| crystal | symmetry | case | lab value | functional | remark | result |
|---|---|---|---|---|---|---|
| SrPtSb | P-6m2 | - | - | DFT-PBEsol | - | N(E) within ~0.4 eV of E_F 0.487 states/eV per atom; ω_max(Γ) of the simulation cell 198.9 cm^-1 |
| CoCuAl2 | Pmc21 | (010) slab, 15.3 Å film | - | vdW-DF-C09 | - | work function φ 4.4 eV |
| SnBiSbSe4 | R3m | Sn(Bi)⁰ defect, 28-atom cell, from the pure elements | - | DFT (r2SCAN) | doubtful: it includes the strain energy of another functional's geometry | E_f 0.2 eV |
| Al6P2NAs3 | P31m | Er(Al) defect (site 1 of 3), 1 in 18 | - | DFT (r2SCAN) | - | ΔE_sub -0.9 eV |
| Sb4SeSTe4 | Pm | two-dimensional (2D) nanosheet, 1 layer | - | PBE+D3(BJ) | doubtful | electron affinity (EA) 4.3 eV |
| HfTiSi4 | F222 | (110) slab, 6.3 Å film | - | DFT-PBEsol | - | N(E) within ~0.2 eV of E_F 0.533 states/eV per atom |
| Sc2AlGaO6 | R3 | - | - | DFT-PBEsol | - | calculated bandgap 4.8 eV |
| diamond-cubic Ge | Fd-3m | - | shear modulus 56.4 GPa (treated as isotropic solid), Young's modulus 132 GPa, C11 128.35 GPa (single crystal, 298 K), C12 48.3 GPa (single crystal, 298 K, adiabatic), C44 67.2 GPa (single crystal), Poisson's ratio 0.207 (isotropic average of measured elastic constants) | Tersoff (force field) | - | G_H 57.92 GPa; Young's modulus E in the Hill approximation 138.5 GPa; C11 138.3 GPa; C12 44.65 GPa; C44 66.78 GPa; VRH Poisson's ratio 0.196 |
| In3AsSb2 | P-3m1 | H(i)⁰ defect, 24-atom cell, from the pure elements | - | r²SCAN+rVV10 | doubtful: it includes the strain energy of another functional's geometry | E_f 0.7 eV |
| Ni2InBi | Pmn21 | (100) slab, 8.0 Å film | - | DFT-PBEsol | - | γ_surf 1.0 J/m2 |
| Hf2TiNbN4 | Pmn21 | Na substituting for Hf (site 2 of 2), 12.5% Na | - | RPBE | - | N(E) within ~0.4 eV of E_F 0.284 states/eV per atom |
| cristobalite-like GeSe2 | I-42d | (110) slab, 10.2 Å film | bulk GeSe2 (amorphous): optical gap 2.25 eV | HSE06@PBE | - | calculated bandgap 2.3 eV |
| CuAlNCl | P3m1 | (11-20) surface, 8.1 Å film | - | PBE+D3 | - | calculated bandgap 1.3 eV |
| GaAlO3 | Cm | Vac(O)⁰ defect (next to 1 Al and 3 Ga), 30-atom cell, from the pure elements | - | SevenNet-l3i5 (machine-learned potential) | - | E_f 5.3 eV |
| Sn5SiGe6 | P31m | - | - | DFT-PBE | - | lattice parameter a 7.462 Å; lattice parameter c 7.075 Å |
| Hf2CN | P4/mmm | - | - | WC | - | N(E) within ~0.4 eV of E_F 0.220 states/eV per atom; G_H 201.8 GPa; Young's modulus E in the Hill approximation 486.5 GPa; alloy formation enthalpy from the Fm-3m parent compounds HfN and HfC -63.64 meV/atom; VRH Poisson's ratio 0.205; longitudinal wave speed c_L in a polycrystal 6.377 km/s |
| cubic Cs2ZrI6 | - | - | - | DFT-PBEsol | - | calculated max. energy gap near E_F 1.654 eV; calculated occupied-unoccupied gap 1.654 eV |
| Ti2TaWN2 | P4mm | W(Ti)⁰ defect (site 1 of 2), 24-atom cell, from the pure elements | - | PET-OMAD-S (machine-learned potential) | - | E_f 0.3 eV |
| Mg7Ge7C2N12 | P-1 | middle pair | - | DFT-PBE | doubtful: it includes the strain energy of another functional's geometry | pair binding energy (negative = bound) -0.262 eV |
| Cd4TeSe2S | P-42m | - | - | PBEsol+D3(BJ) | - | V/N 28 A^3/atom |
| MgCdGe2P4 | I-4 | - | - | HSE06+D3(BJ) | - | calculated bandgap 2.2 eV |
| ZrO2 | P42/nmc | (100) surface, 9.0 Å film | ZrO2 (tetragonal, P42/nmc): mean surface energy 0.9 J/m² (powder, nanostructure, surface enthalpy, nanocrystalline, area from XRD crystallite size, oxide melt solution calorimetry) | PET-MAD-S 1.6 (machine-learned potential) | - | γ_surf 1.7 J/m2 |
| LaLuN2 | P4/mmm | - | - | optB88-vdW | doubtful: it includes the strain energy of another functional's geometry | alloy formation enthalpy from the Fm-3m parent compounds LuN and LaN 201.2 meV/atom |
| Pb2ZrTiO6 | P4mm | Bi substituting for Pb (site 2 of 2), 1 in 8 | - | DFT-PBE | doubtful | total magnetic moment per cell 0.926 Bohr magnetons; largest atomic spin magnetic moment 0.146 Bohr magnetons |
| SnSi3 | R3m | (11-20) slab, 4.1 Å film, hydrogen-capped | - | HSE06@PBE | - | electron affinity (EA) 2.8 eV |
| GaAl2P3 | P3m1 | Cd(Ga) defect, 1 in 4 | - | DFT (LDA) | - | ΔE_sub 1.5 eV |
| Hg2SSe | Cm | (010) surface, 4.3 Å film | - | PET-OMAD-S (machine-learned potential) | - | γ_surf 0.1 J/m2 |
| A15 Nb3Pt | Pm-3n | neutral Nb-on-Pt antisite, 32-atom cell, Pt-rich | - | DFT-PBE | doubtful: it includes the strain energy of another functional's geometry | E_f 2.1 eV |
| BaCu2S2 | I4/mmm | (100) slab, 7.7 Å film | - | DFT-PBEsol | - | average nearest-neighbor distance 2.418 Å; slab thickness d between the centres of the outermost atoms 6.157 Å; shortest nearest-neighbor distance 2.222 Å |
| SrCa3Pb2Ti2O12 | P-4 | - | - | DFT-PBEsol | doubtful | hole effective mass m_h* harmonically averaged over directions 4.030 m₀ |
| Pd2Au3Ag | C2/m | (100) slab, 9.3 Å film | - | DFT (r2SCAN) | - | N(E) within ~0.2 eV of E_F 0.335 states/eV per atom |
| SiGeC2 | - | two-dimensional (2D) nanosheet | - | DFT (LDA) | doubtful: the cell and its end members may not have kept one structure | mixing energy relative to isostructural SiC and GeC sheets -1.292 meV/atom |